Crystal	Symmetry	System	Functional	Result	experiment
tetragonal BaSe3 (barium selenide)	P-421m, No. 113	+0.75% biaxial strain parallel to (001)	HSE06@PBE	calculated band gap 1.8 eV	unstrained BaSe3 (P-421m): band gap = 1.6 eV (powder, optical absorption edge)
rhombohedral ordered Mg0.6Zn0.4O	R-3m, No. 166	-	DFT (PBE)	hole mass (harmonic mean over directions) 1.190 m_e	-
PbSnSSe	Pmm2	-	DFT (PBEsol)	lowest optical phonon at the zone centre (negative if imaginary) 34.31 cm⁻¹	-
rhombohedral Ti-V compound TiV	R-3m, No. 166	-	PET-MAD-S 1.6 (machine-learned potential)	lowest optical phonon at the zone centre (negative if imaginary) 60.38 cm⁻¹	-
3C-SiC	F-43m, No. 216	-	B3LYP	calculated band gap 3.1 eV	band gap = 2.2 eV (3C, 298 K)
tetragonal B4Sb2AsP	P-42m, No. 111	-	DFT (PBE)	transverse speed of sound in a polycrystal 4.443 km/s; elastic Debye temperature 583.8 K	-
Ga2Al2N3As	P3m1	+3.6% shear strain between [0001] and [1-100]	DFT (PBE)	mean distance to the nearest neighbour 1.992 Å; shortest distance from Ga to its first shell of neighbours 1.985 Å; longest distance from Ga to its first shell of neighbours 2.031 Å	-
InCuO	Aem2	-3% uniaxial strain along [100], other dimensions held	DFT (PBE)	density of states within about 0.4 eV of the Fermi level 0.186 states/eV per atom; energy relative to the unstrained cell 4.164 meV/atom; uniaxial stress, positive in tension -2.194 GPa	-
trigonal Zn2SnTe3 (zinc tin telluride)	P3m1, No. 156	-	DFT-LDA	volume 31 Å³/atom	-
trigonal ordered Mg0.5Cd0.5Te	P3m1, No. 156	under 4 GPa pressure	optB88-vdW	calculated smallest direct gap 1.609 eV	-
tetragonal Pb2MnHgO4 (lead manganese mercury oxide)	P4/mmm, No. 123	under 2.5 GPa pressure	DFT (PBE)	electron effective mass 0.43 m_e	-
monoclinic CoPt4Pd3Si8 (cobalt platinum palladium silicide)	Pm, No. 6	-	r2SCAN meta-GGA	volume 15 Å³/atom	-
tetragonal SnHfO4 (tin hafnium oxide)	P-421m, No. 113	-	SevenNet-l3i5 (machine-learned potential)	bulk modulus 193 GPa	-
hexagonal VMoS4 (vanadium molybdenum sulfide)	P-6m2, No. 187	fixed TaMoS4 cell	DFT-LDA	magnetic moment 0.1 μB/atom	-
monoclinic ordered Hf0.25Ti0.75O2	C2/m, No. 12	-	GFN1-xTB (tight binding)	volume 10 Å³/atom	-
orthorhombic Hf2Sn3O10 (hafnium tin oxide)	Cmmm, No. 65	-	MACE-MPA-0 (machine-learned potential)	volume 13 Å³/atom	-